DFT results

YPtGa₄ (Cmcm, #63) | PET-MAD-S 1.6 (machine-learned potential) | average volume per atom: 18.1 Å³ per atom
La₃Si₂C₂ (I4/mmm, #139) | vdW-DF3-opt1 | average volume per atom: 21.0 Å³ per atom
Mn2FeNi (Cm) | MACE-MPA-0 (machine-learned potential) | average volume per atom: 10.9 Å³ per atom
Ca₂Pb₂Te₃S (I4/mmm, #139) | PBEsol | average volume per atom: 30.7 Å³ per atom
In₂O₃ (R3̄, #148) | HSE06 | average volume per atom: 13.4 Å³ per atom; vs expt.: In2O3 (R-3c): volume 12.61 Å³/atom (diffraction)
Ta₃Ag₂ (I4/mmm, #139) | EAM (force field) (remark: doubtful: it relaxed to a cell whose proportions differ from the given one's by over 8%) | average volume per atom: 18.3 Å³ per atom
HfZrSnSe6 (R3) | HSE06+D3 | average volume per atom: 26.4 Å³ per atom
SiN (Pnnm, #58) | PBEsol | average volume per atom: 12.6 Å³ per atom
Co3NiCu2 (Pm) | MACE-MPA-0 (machine-learned potential) | average volume per atom: 11.3 Å³ per atom
Al₆N₅P (R3, #146) | HSE06 | average volume per atom: 11.7 Å³ per atom
Ba₄Zn₆TlGaSn₈ (I4̄2m, #121) | HSE06 | average volume per atom: 26.8 Å³ per atom
RbCd₄P₂Bi (C2/m, #12) | PET-OMAD-S (machine-learned potential) | average volume per atom: 27.3 Å³ per atom
Na2BeGeSe4 (I-4) | PBEsol | average volume per atom: 23.7 Å³ per atom
V₁₂AlGaN₂ (R3̄, #148) | PBEsol | average volume per atom: 12.4 Å³ per atom
Ti₃Al₂ (C2/m, #12) | PET-OMat-S (machine-learned potential) | average volume per atom: 16.6 Å³ per atom
RbCeS₂ (R3̄m, #166) | PBEsol | average volume per atom: 28.4 Å³ per atom; vs expt.: volume 29.77 Å³/atom (293 K, diffraction)